{"formula": "FePt2Ni", "sg": "P4/mmm", "case": "+1% (001) biaxial strain", "xc": "PET-OMat-S (machine-learned potential)", "lowest zone-centre optic mode frequency (negative when imaginary) [cm-1]": 98.55}
{"formula": "SrCaSn2TeS3", "sg": "Pm", "xc": "DFT (LDA)", "remark": "doubtful: it includes the strain energy of another functional's geometry", "E_f [eV/atom]": -1.2}
{"formula": "ScNbO4", "sg": "Cmc2_1", "case": "+2.4% (001) biaxial strain", "xc": "DFT-HSE06", "calculated Eg [eV]": 4.4, "measured": "unstrained ScNbO4 (monoclinic wolframite-type, P2/c): band gap 4.8 eV (powder, UV-vis diffuse reflectance)"}
{"formula": "BaLaTeS", "sg": "C2/m", "xc": "DFT-r2SCAN", "density [g/cm^3]": 5.450, "average nearest-neighbor distance ⟨dNN⟩ [Å]": 3.128, "length of lattice vector a [Å]": 15.31, "unit-cell parameter b [Å]": 4.492, "c lattice constant [Å]": 7.842, "angle between the a and c axes of the conventional cell [deg]": 99.94}
{"formula": "Y2Al", "sg": "I4/mcm", "xc": "MACE-MPA-0 (machine-learned potential)", "average volume per atom [Å³/atom]": 28}
{"formula": "ordered PbS0.8Te0.2", "sg": "C2/m", "xc": "DFT-r2SCAN", "average volume per atom [Å³/atom]": 28}
{"formula": "Ga2NP", "sg": "R3m", "case": "+3% (0001) biaxial strain", "xc": "DFT-r2SCAN", "remark": "without LO-TO splitting", "ω_max(Γ) [cm-1]": 635}
{"formula": "Ba4P2S", "sg": "Cmce", "xc": "DFT-r2SCAN", "average volume per atom [Å³/atom]": 39}
{"formula": "V3Cr2W7", "sg": "Immm", "xc": "SevenNet-0 (machine-learned potential)", "E_f [eV/atom]": -0.2}
{"formula": "YIr", "sg": "P6_3/mmc", "xc": "r²SCAN+D3(BJ)", "calculated Eg [eV]": 0.0}
{"formula": "InB4PSb2As2", "sg": "P1", "xc": "DFT-r2SCAN", "E_f [eV/atom]": 0.2}
{"formula": "PbCd3Se3Te", "sg": "Pmm2", "case": "+1.5% (010) biaxial strain", "xc": "DFT-PBEsol", "calculated Eg (direct) [eV]": 1.555}
{"formula": "Ta4Pd3Pt3", "sg": "Cmmm", "xc": "DFT (LDA)", "calculated Eg [eV]": 0.0}
{"formula": "TaNbCo2Si2", "sg": "P-4m2", "case": "-0.75% (001) biaxial strain", "xc": "DFT-PBEsol", "remark": "doubtful", "direction-averaged optical dielectric constant": 20.93, "mean long-wavelength refractive index": 4.575}
{"formula": "LuAuOS", "sg": "Cmme", "xc": "DFT-HSE06", "E_f [eV/atom]": -2.0}
{"formula": "Li2HgGeTe4", "sg": "I-42m", "xc": "DFT-PBEsol", "elastic Debye temperature θD [K]": 138.1}
{"formula": "In3Al3P5Bi", "sg": "Cm", "xc": "vdW-DF3-opt1", "calculated Eg (direct) [eV]": 0.341}
{"formula": "RbHSe", "sg": "P21/m", "xc": "rSCAN", "directional harmonic mean hole mass ⟨1/mh*⟩⁻¹ [m_e]": 0.977}
{"formula": "ScPt2Pb", "sg": "Fm-3m", "xc": "SevenNet-l3i5 (machine-learned potential)", "E_f [eV/atom]": -0.7}
{"formula": "Mg3TaPd4", "sg": "P4/mmm", "xc": "DFT-PBEsol", "average volume per atom [Å³/atom]": 16}
{"formula": "Sc2InAlN4", "sg": "P3m1", "xc": "DFT-PBEsol", "C13 [GPa]": 123.3, "C33 [GPa]": 177.6, "C44 [GPa]": 58.22, "Poisson's ratio (Voigt–Reuss–Hill average)": 0.345, "longitudinal sound speed in the polycrystalline material [km/s]": 7.108, "polycrystalline transverse sound velocity [km/s]": 3.461}
{"formula": "Ba2TiTaO6", "sg": "P4/mmm", "case": "on the lattice of Ba2ZrTaO6", "xc": "DFT-PBEsol", "phonon-limited basal-plane resistivity at 300 K [μΩ cm]": 35.38, "ρph(300 K) along c [μΩ cm]": 42.47, "λ": 0.307, "electron mean free path at 300 K [nm]": 6.091}
{"formula": "Zn3Hg3SeTe5", "sg": "Pmm2", "xc": "Stillinger-Weber (force field)", "average volume per atom [Å³/atom]": 30}
{"formula": "Ba2ZnWO6", "sg": "Fm-3m", "xc": "DFT-r2SCAN", "average volume per atom [Å³/atom]": 13, "measured": "volume 13.37 Å³/atom (diffraction)"}
{"formula": "Y2IrSi", "sg": "Amm2", "xc": "r²SCAN+SOC", "E_f [eV/atom]": -0.9}
{"formula": "HgWO4", "sg": "I4_1/a", "xc": "N12", "calculated Eg [eV]": 2.1}
{"formula": "Nb3Rh", "sg": "Pm-3n", "xc": "DFT-PBEsol", "N(E) within ~0.4 eV of EF [states/eV per atom]": 0.908, "G_Hill [GPa]": 92.40, "VRH Young's modulus [GPa]": 243.2, "C11 [GPa]": 407.9, "C12 [GPa]": 126.4, "C44 [GPa]": 69.27}
{"formula": "ZnTe", "sg": "P6_3mc", "case": "under 4 GPa pressure", "xc": "DFT (LDA)", "average volume per atom [Å³/atom]": 25, "measured": "ZnTe (F-43m) at ambient pressure: volume 28.22 Å³/atom (diffraction)"}
{"formula": "LiSb3O4I2", "sg": "Amm2", "xc": "r²SCAN+D4", "calculated Eg [eV]": 1.7}
{"formula": "TiTaMnNi", "sg": "F-43m", "case": "lattice fixed to that of TiTaMnIr", "xc": "DFT-PBEsol", "N(E) within ~0.2 eV of EF [states/eV per atom]": 1.141, "average Fermi velocity [10⁵ m/s]": 2.729, "maximum local spin moment [μB]": 0.000}
{"formula": "VNbSiGe", "sg": "Pmm2", "xc": "HSE03", "calculated Eg [eV]": 0.0}
{"formula": "MgSc2HfN4", "sg": "P2/m", "case": "under uniaxial strain of +1% in the [100] direction", "xc": "optB88-vdW", "N(E) within ~0.2 eV of EF [states/eV per atom]": 0.032}